Computed values

| crystal | space group | system | theory | remark | result | experimental value |
|---|---|---|---|---|---|---|
| rhombohedral O₃Rb₂Sn₂ | R3̄m | lattice parameters set to K₂Sn₂O₃ values | r2SCAN | - | computed band gap E_g 1.03 eV | - |
| trigonal BrPSn | P3m1 | - | rVV10 | - | m_h* (harmonic average over directions) 0.505 m_e | - |
| Cu3Au-type Au₃Pd | - | +1.5% axial strain in the [001] direction | PBEsol | - | lowest optical phonon frequency at Γ (imaginary shown as negative) 93.68 cm^-1 | - |
| orthorhombic Ag₅Au₃Sb₄ | Pmm2 | - | LDA | - | volume 19.4 Å^3/atom | - |
| trigonal Al₂As₃Ga | P3m1 | under biaxial strain of +2.4% in the (0001) plane | PBEsol | - | volume 23.8 Å^3/atom | - |
| monoclinic C₂SiTa | Pm | under biaxial strain of +2% in the (001) plane | LDA | - | density of states within about 0.4 eV of the Fermi energy 0.288 states/eV per atom; average in-plane normal stress (+ tensile, − compressive) 7.672 GPa | - |
| monoclinic ordered Ta₀.₅Nb₀.₅SbO₅ | Pm | under biaxial strain of -1.5% in the (100) plane | PBEsol | - | average electron effective mass 0.53 m_e | - |
| tetragonal O₃Sn₂Zn | P4/nmm | - | PBE+D3(BJ) | without LO-TO splitting | highest phonon wavenumber at q = 0 (without LO–TO splitting) 577 cm^-1 | - |
| hexagonal C₂MgSc₂ | P6̄m2 | under biaxial strain of -0.5% in the (0001) plane | PBE | - | ε_zz (z normal to the (0001) plane) 0.126 % | - |
| trigonal ordered Mg₀.₅Cd₀.₅S₀.₅Te₀.₅ | P3m1 | under biaxial strain of +3% in the (0001) plane | PET-OMAD-S (machine-learned potential) | - | lowest optical phonon frequency at Γ (imaginary shown as negative) 38.59 cm^-1 | - |
| anatase-type ZrO2 | I41/amd | +1.5% biaxial strain in the (001) plane | SCAN | - | volume 14.5 Å^3/atom | unstrained ZrO2 (P21/c): volume = 11.73 Å³/atom (298 K, diffraction) |
| CaO₂Sn | - | ultrathin sheet, -0.8% in-plane biaxial strain | HSE06@PBE | - | computed band gap E_g 2.64 eV | - |
| orthorhombic HfO₈Ti₂W | Pmmm | under biaxial strain of +1.6% in the (001) plane | PBEsol | - | strain energy per atom 9.386 meV atom⁻¹; average in-plane normal stress (+ tensile, − compressive) 8.547 GPa | - |
| orthorhombic HfS₄Sn | Cmmm | - | PBE | - | density of states within about 0.2 eV of the Fermi energy 0.074 states/eV per atom | - |
| rhombohedral Al₂N₅Sc₂Y | R3m | under biaxial strain of +1.5% in the (101̄0) plane | PBE | - | c-axis lattice parameter 38.96 Å; density ρ 4.504 g/cc; average nearest-neighbor distance 2.181 Å; smallest first-neighbour distance of scandium 2.233 Å; largest Sc–ligand distance in the first coordination shell 2.270 Å; ε_zz (z normal to the (101̄0) plane) -0.902 % | - |
| Fe2Ga3Al3 | P2/m | - | PET-OMat-S (machine-learned potential) | - | lowest optical phonon frequency at Γ (imaginary shown as negative) 72.89 cm^-1 | - |